Computed values

Q: What does GGA-PBEsol give for Ag$_9$Au$_5$ (P3m1, trigonal)?
A: The average DOS within approximately ±0.4 eV of the Fermi level is 0.276 states/eV per atom.

Q: What does GGA-PBE give for SrHfMo$_2$P$_6$ (Pma2, orthorhombic) ((001) in-plane biaxial strain of +1%)?
A: The average DOS within approximately ±0.4 eV of the Fermi level is 0.412 states/eV per atom.

Task: estimate the PBE+D3(BJ) result for LiNbO$_2$ (P3m1, trigonal) (pressurized to 6 GPa).
Answer: average DOS within approximately ±0.4 eV of the Fermi level 0.269 states/eV per atom

Q: What does GGA-PBE give for shandite-type Co$_3$Sn$_2$S$_2$ (alternating spin-up and spin-down (0001) planes)?
A: The average DOS within approximately ±0.4 eV of the Fermi level is 0.588 states/eV per atom, the max. atomic spin moment m$_s$ is 0.280 μB and the E − E(FM start) is 11.41 meV per Co atom.
When Co3Sn2S2 (rhombohedral shandite, R-3m) is measured, the ordered moment is 0.3 μB (for Co, earlier transport measurements as cited).

Task: estimate the PW91 result for xifengite (Fe$_5$Si$_3$) ((0001) in-plane biaxial strain of +2%).
Answer: average DOS within approximately ±0.4 eV of the Fermi level 0.918 states/eV per atom, spin polarization P close to the Fermi level -44.67 % and max. atomic spin moment m$_s$ 1.797 μB
In experiments on unstrained Fe5Si3 (Mn5Si3 type, P63/mcm), the ordered moment is 1.55 μB (for Fe, other of two inequivalent Fe sites).

Q: What does GGA-PBE give for MoTiN$_2$ (C2, monoclinic)?
A: The average DOS within approximately ±0.4 eV of the Fermi level is 0.478 states/eV per atom.

Q: What does GGA-PBE give for Fe$_3$PtNi$_8$ (Pmmm, orthorhombic)?
A: The average DOS within approximately ±0.4 eV of the Fermi level is 0.864 states/eV per atom, the spin polarization P close to the Fermi level is -55.80 % and the max. atomic spin moment m$_s$ is 2.905 μB.

Task: estimate the GGA-PBE result for Hf$_5$TiN$_6$ (P4/mmm, tetragonal).
Answer: average DOS within approximately ±0.4 eV of the Fermi level 0.333 states/eV per atom